According to DFT (PBE), CdTe$_{2}$Zn [#160] (+2% (0001) biaxial strain) has a cell volume per atom of 34 A^3/atom.

According to DFT (PBEsol), MoO$_{9}$W$_{2}$ [#65] (-1.5% (010) biaxial strain) has a cell volume per atom of 15 A^3/atom.

At the EAM (force field) level, FeNiPdPt [#47] (+1% [010] uniaxial strain) shows a cell volume per atom of 13 A^3/atom.

At the DFT (PBE) level, N$_{6}$Nb$_{2}$Ti$_{3}$V [#38] shows a cell volume per atom of 10 A^3/atom.

According to DFT (PBEsol), hexagonal MoSi$_{2}$ has a cell volume per atom of 13 A^3/atom. When MoSi2 (I4/mmm) is measured, the volume is 13.42 Å³/atom (diffraction).

According to PBE+D3(BJ), Mo$_{3}$S$_{4}$Se$_{4}$W [#156] (+1.5% [11-20] uniaxial strain) has a cell volume per atom of 19 A^3/atom.

According to MACE-MPA-0 (machine-learned potential), Al5Co2MnNi2 [P4/mmm] has a cell volume per atom of 12 A^3/atom.

According to AM05, As$_{2}$Zn$_{3}$ [#224] has a cell volume per atom of 20 A^3/atom. Experiment gives it a volume of 19.61 Å³/atom (diffraction).

At the DFT (PBE) level, LiMg$_{2}$Pt [#225] (+0.5% (001) biaxial strain) shows a cell volume per atom of 17 A^3/atom.

According to SevenNet-0 (machine-learned potential), Ti2P [P-62m] has a cell volume per atom of 15 A^3/atom.

At the rigid-ion Morse (force field) level, MgNi3O4 [R-3m] (at 6 GPa) shows a cell volume per atom of 9 A^3/atom.

At the rigid-ion Morse (force field) level, SiZrO4 [I-4m2] (-1.2% biaxial strain in the (001) plane) (remark: doubtful: it relaxed to a cell whose proportions differ from the given one's by over 8%) shows a cell volume per atom of 12 A^3/atom. Measurements on unstrained SiZrO4 (I41/amd) find a volume of 10.88 Å³/atom (diffraction).

At the PET-OMat-S (machine-learned potential) level, AgLiNa$_{6}$S$_{4}$ [#12] (-2% (010) biaxial strain) shows a cell volume per atom of 23 A^3/atom.

At the PET-OMat-S (machine-learned potential) level, Bi$_{2}$GeS$_{2}$Te$_{2}$ [#119] shows a cell volume per atom of 29 A^3/atom.

At the MACE-MPA-0 (machine-learned potential) level, Ni3Co4 [I4/mmm] shows a cell volume per atom of 11 A^3/atom.

According to SevenNet-l3i5+D3(BJ) (machine-learned potential), wurtzite GaN [#186] has a cell volume per atom of 11 A^3/atom. As measured, it has a volume of 11.52 Å³/atom (diffraction).

At the rev-vdW-DF2 level, GeSb$_{2}$Sc$_{2}$Se$_{7}$ [#164] (+0.75% (0001) biaxial strain) shows a cell volume per atom of 26 A^3/atom.

At the DFT (PBE) level, BGe$_{2}$V [#160] (remark: not the ground state) shows a cell volume per atom of 18 A^3/atom.

According to PET-OMAD-S (machine-learned potential), AgCdCu$_{2}$ [#123] has a cell volume per atom of 15 A^3/atom.

According to SevenNet-l3i5 (machine-learned potential), BInN$_{2}$ [#160] has a cell volume per atom of 11 A^3/atom.

According to SevenNet-l3i5+D3(BJ) (machine-learned potential), LiNaS$_{2}$ [#194] (+2.25% (0001) biaxial strain) has a cell volume per atom of 19 A^3/atom.

According to DFT (PBEsol), FeLa$_{2}$O$_{6}$Si [#123] has a cell volume per atom of 11 A^3/atom.

According to r2SCAN meta-GGA, Cl$_{5}$KSn$_{2}$ [#140] has a cell volume per atom of 28 A^3/atom.

At the PET-OMat-S+D3(BJ) (machine-learned potential) level, rock-salt KCl [Fm-3m] shows a cell volume per atom of 31 A^3/atom. As measured, KCl (Fm-3m) has a volume of 31.08 Å³/atom (298 K, diffraction).